Calculated properties

compound & space group & system & experiment & method & remark & result \\
\hline
LaPdGe2Si & I4mm, #107 & +1% (100) biaxial strain & - & r2SCAN & - & density of states N(E) averaged over approximately EF ± 0.2 eV 0.239 states/eV per atom; mean biaxial stress (tension positive) 1.092 GPa \\
rhombohedral yttrium oxide fluoride & - & - & band gap 7.2 eV (powder) & BEEF-vdW & - & calculated band-gap energy 5.14 eV \\
HfPtGa & P-6m2 & - & - & PET-OMAD-S (machine-learned potential) & - & lowest optical-branch frequency at the BZ center (negative for an imaginary mode) 84.87 cm^-1 \\
LaY2Cu & P4mm & - & - & HSE06 & - & density of states N(E) averaged over approximately EF ± 0.2 eV 1.158 states/eV per atom \\
Hf4N & Pm-3m & - & - & WC & - & cell volume per atom 17.8 Å3/atom \\
Mg4Cd2TeSe5 & P1, #1 & - & - & PBEsol & - & electron effective mass 0.16 m0 \\
CsKNa2Te2 & P4mm, #99 & +1.2% (110) biaxial strain & - & r2SCAN & - & cell volume per atom 38.9 Å3/atom \\
CsRbK2Cd4As4 & C2/m & -1.2% uniaxial strain along [001] & - & LC-ωPBE & - & calculated band-gap energy 5.27 eV \\
In4GaP5 & I-4 & -4.5% uniaxial strain along [100], other dimensions held & unstrained Ga0.2In0.8P (alloy, F-43m): band gap 1.54 eV (single crystal, 300 K, direct, absorption) & optB86b-vdW & - & calculated band-gap energy 0.78 eV \\
Ni2Ga2Ge & P-3m1 & - & - & r2SCAN & - & formation energy per atom -0.30 eV per atom \\
Au2Ag8InSb & C2/m, #12 & under 5 GPa & - & r2SCAN & - & lowest optical-branch frequency at the BZ center (negative for an imaginary mode) 55.39 cm^-1 \\
In5PAs3Sb & R3m, #160 & - & - & HSE06 & - & calculated band-gap energy 0.00 eV \\
Nb5Mo & P4/mmm, #123 & - & - & PET-MAD-S 1.6 (machine-learned potential) & - & lowest optical-branch frequency at the BZ center (negative for an imaginary mode) 60.06 cm^-1 \\
Cd2Hg2S3Te & Pc & - & - & Stillinger-Weber (force field) & - & bulk modulus B 58 GPa \\
TaMoS3Te & P3m1, #156 & - & - & optB86b-vdW & - & net magnetic moment μ 0.00 μ_B/atom \\
antiperovskite Mn3SnN & Pm-3m, #221 & - & - & HSEsol & doubtful & cell volume per atom 15.7 Å3/atom \\